DFT results

Calculations on kagome-staircase nickel orthovanadate with r²SCAN (remark: the magnetic order is undecided) yield a maximum magnetic moment on an individual atom of 1.61 Bohr magnetons, a magnetisation μ0M of 0.17 T and an energy gain of the FM state over the most stable alternative spin configuration of -2 meV per magnetic atom. Measurements on Ni3V2O8 (Cmce) find an ordered moment of 2.28 μB (single crystal, for Ni, 0.1 K, single-crystal neutron diffraction).
With the study of adsorption in HSE06+D4 (starting from r2SCAN's structures), we obtain for the (001) surface of ZrNiZn₄ (space group No. 51) a HSE06+D4 adsorption energy of hydrogen of -1.06 eV, a HSE06+D4 adsorption energy of sulfur of -3.27 eV and a HSE06+D4 adsorption energy difference (H minus S) of 2.22 eV.
Calculations on Ba₄ZrNb₉O₁₈ (space group No. 139) with r²SCAN yield a magnetic moment per atom of 0.0 μB per atom.
With HSE06, as a correction to r2SCAN+rVV10, we obtain for the (001) surface of SmOI (samarium oxide iodide) (space group No. 129) (remark: 4f levels left out) an IP_HSE06 of 6.92 eV and an E_vac − EC (HSE06) of 2.36 eV.
Calculations on the (001) surface of BaLaZnTe3 (space group Pnma) with r2SCAN+rVV10 yield an ionization energy of 3.6 eV.
With r²SCAN, we obtain for MnPd₈Te₂ (space group No. 12) a V/N of 16 Å^3/atom.
Calculations on TlU₃O₉ (space group No. 191) with HSE06 yield a calculated bandgap of 0.0 eV.
Calculations on the (0001) surface of NaCu₂Ga (space group No. 166) with r²SCAN yield an E_vac − EF of 1.9 eV.
With r²SCAN, we obtain for Ti₂Fe₃Ir (space group No. 194) a shear modulus of 76 GPa and an E of 196 GPa.
With r2SCAN+rVV10, we obtain for a neutral vacant N site in Sr₄SnN₄ (space group No. 2) (N-rich) a formation energy E_f of 1.2 eV.
With the study of doping limits (r2SCAN, against HSE06's band edges), we obtain for Zn₂AlO₂N (space group No. 36) an n-type dopability limit below the conduction-band minimum (CBM) of 0.30 eV, a lowest Fermi level attainable by p-type doping, referenced to the VBM of 1.93 eV and a lesser of the p-type doping limit above EV and the n-type doping limit below EC of 0.30 eV.
With r²SCAN, we obtain for the (211) surface of LuPt2Si (space group Pnma) an E_vac − EF of 4.4 eV.
With HSEsol, we obtain for Tl₈Sn₈SbP₇S₃₂ (space group No. 1) a V/N of 25 Å^3/atom.
With r²SCAN, we obtain for cubic double perovskite Sr₂CrTaO₆ a magnetic moment per atom of 0.0 μB per atom.
Calculations on the (112̄3) surface of Y₃IrO₆ (space group No. 148) with r²SCAN (remark: may be polar) yield a surface energy γ of 1.5 J m⁻².
Calculations on Fe₇Os (space group No. 229) with r²SCAN yield a lowest E_f (antisite pair) of -0.25 eV.